HSE06+D3 predicts that AlBiCl6 [P312, no. 149] (remark: without LO-TO splitting) has a highest phonon wavenumber at q = 0 (without LO–TO splitting) of 353 cm^-1.

PBEsol gives CsZn4BiAs2 [P4/mmm, no. 123] (-2% uniaxial strain along [001]) (remark: without LO-TO splitting) a highest phonon wavenumber at q = 0 (without LO–TO splitting) of 206 cm^-1.

MACE-MPA-0 (machine-learned potential) gives Rb4AuHCl2 [P2/m, no. 10] (on the lattice of Cs4AuHCl2) (remark: without LO-TO splitting) a highest phonon wavenumber at q = 0 (without LO–TO splitting) of 372 cm^-1.

PBEsol gives Ta2VGe6 [C222, no. 21] (remark: without LO-TO splitting) a highest phonon wavenumber at q = 0 (without LO–TO splitting) of 276 cm^-1.

PBEsol predicts that CaMg3 [Fm-3m] (remark: without LO-TO splitting) has a highest phonon wavenumber at q = 0 (without LO–TO splitting) of 231 cm^-1.

HSE06 gives VAl2F4 [I4/mmm] (remark: without LO-TO splitting) a highest phonon wavenumber at q = 0 (without LO–TO splitting) of 634 cm^-1.

SevenNet-0 (machine-learned potential) predicts that YZrF6 [Fm-3m, no. 225] (remark: without LO-TO splitting) has a highest phonon wavenumber at q = 0 (without LO–TO splitting) of 452 cm^-1.

PBEsol gives Nb4B2SnSe [P-6m2, no. 187] (remark: without LO-TO splitting) a highest phonon wavenumber at q = 0 (without LO–TO splitting) of 654 cm^-1.

r2SCAN predicts that Pt6AuAs [Fm-3m] (remark: without LO-TO splitting) has a highest phonon wavenumber at q = 0 (without LO–TO splitting) of 187 cm^-1.

r²SCAN+D3(BJ)-ATM gives RbCa2O6At [R-3, no. 148] (on the lattice of RbSr2O6At) (remark: without LO-TO splitting) a highest phonon wavenumber at q = 0 (without LO–TO splitting) of 656 cm^-1.

r2SCAN predicts that chalcopyrite CuAlSe2 [I-42d] (+2% biaxial strain in the (100) plane) (remark: without LO-TO splitting) has a highest phonon wavenumber at q = 0 (without LO–TO splitting) of 363 cm^-1.

In experiments on unstrained PtN2 (Pa-3), the highest zone-centre phonon is 891 cm⁻¹ (Raman). r2SCAN predicts that platinum pernitride (PtN2) [Pa-3, no. 205] (+1.5% uniaxial strain along [001]) (remark: without LO-TO splitting) has a highest phonon wavenumber at q = 0 (without LO–TO splitting) of 893 cm^-1.